First-principles data

compound; space group; system; method; remark; result; measured
ZrCo2Al; Fm-3m; -; LDA; -; "density of states within about 0.2 eV of the Fermi level 0.965 states/eV per atom; mean Fermi velocity 2.383 10⁵ m/s; largest spin moment on one atom 0.000 μB; spin polarisation near the Fermi level 14.35 %"; -
Ge13Sn3; R3m; -; r2SCAN; -; volume 25 Å³/atom; -
Sr2CdZnO2S2; P3m1; -; r2SCAN+rVV10; -; "hole mass (harmonic mean over directions) 0.620 m_e; shear modulus (Hill average) 29.99 GPa; Young's modulus (Hill average) 78.71 GPa; elastic constant C11 115.1 GPa; elastic constant C12 54.80 GPa"; -
stannite Cu2HgGeS4; I-42m; -2% biaxial strain in the (100) plane; LDA; doubtful: the gap is so narrow that the bands may be crossed or inverted; calculated band gap 0.0 eV; unstrained Cu2HgGeS4 (high-temperature orthorhombic, Pmn21): band gap = 1.6 eV
Mn3WO6; R-3; -0.5% uniaxial strain along [11-20]; LDA+U+SOC; not the ground state; net moment 1.5 μB/atom; -
CoCl3; R-3; -; AK13; -; "onset of strong absorption (10 per μm) 1.938 eV; reflectance at 589 nm 24.85 %; refractive index at 589 nm 2.781; extinction coefficient at 589 nm 0.711; refractive index at 193 nm 0.073; extinction coefficient at 193 nm 0.473"; -
Al2TeO6; P-31m; +3% biaxial strain in the (11-20) plane, other dimensions held; LDA; doubtful; hole mass (harmonic mean over directions) 0.798 m_e; -
Ca2S6Sc3; C2/m; -; MACE-MPA-0 (machine-learned potential); -; "shear modulus (Hill average) 41.41 GPa; Young's modulus (Hill average) 100.6 GPa; Poisson's ratio (Hill average) 0.215; longitudinal speed of sound in a polycrystal 6.343 km/s; transverse speed of sound in a polycrystal 3.822 km/s; elastic Debye temperature 451.2 K"; -
Pb6STe5; C2/m; -1% biaxial strain in the (010) plane; r2SCAN; -; calculated smallest direct gap 0.967 eV; -
Co3AgAl4; Im-3m; -; WC; -; net moment 0.1 μB/atom; -
chalcopyrite AgAlSe2; I-42d; -0.5% biaxial strain in the (001) plane; HSE06; -; volume 25 Å³/atom; unstrained AgAlSe2 (I-42d): volume = 23.83 Å³/atom (diffraction)
Al4CoCu3Ta4; Amm2; -; optB88-vdW; -; density of states within about 0.4 eV of the Fermi level 0.733 states/eV per atom; -
CN3Ti4; Cmmm; -; MS0; -; density of states within about 0.2 eV of the Fermi level 0.353 states/eV per atom; -
BaLi4P2; R-3m; -; HSE06; -; "density 2.845 g/cm³; mean distance to the nearest neighbour 2.639 Å; lattice constant a 4.335 Å; lattice constant c 24.43 Å; mean distance from the P site to its 7 nearest neighbours 2.620 Å"; -
BaV3O8; C2/m; -; HSE06; -; largest spin moment on one atom 0.936 μB; -
NbS3-I; P-1; +1.6% biaxial strain in the (001) plane; rev-vdW-DF2; -; "energy relative to the unstrained cell 4.432 meV/atom; mean in-plane stress, positive in tension 2.468 GPa"; -
boron nitride; Fmm2; +3% shear strain between [100] and [010]; r2SCAN+rVV10; -; "mean distance to the nearest neighbour 1.444 Å; shortest distance from B to its first shell of neighbours 1.444 Å; longest distance from B to its first shell of neighbours 1.445 Å"; -
Ag3AuPd4Pt; Imm2; +3.38% shear strain between [001] and [100]; MACE-MPA-0 (machine-learned potential); -; "energy relative to the unstrained cell 3.834 meV/atom; shear stress 2.202 GPa"; -
C2GeSi; R3m; at 4.5 GPa; rev-vdW-DF2; -; volume 12 Å³/atom; -
Cu2MgY2; P4/mbm; -; HSE03; -; calculated band gap 0.0 eV; -
Y2ScAlN4; C2/m; +2% uniaxial strain along [010]; PET-MAD-S 1.6 (machine-learned potential); -; volume 12 Å³/atom; -
Ag2GaS4Sc; I-42m; -; HSE06; -; calculated smallest direct gap 2.536 eV; -
MoO8WZr; Cm; -0.75% uniaxial strain along [010]; evGW0@PBEsol; -; calculated band gap 5.0 eV; -
Ba2NbO6Tl; I4/m; -; r2SCAN; -; volume 15 Å³/atom; -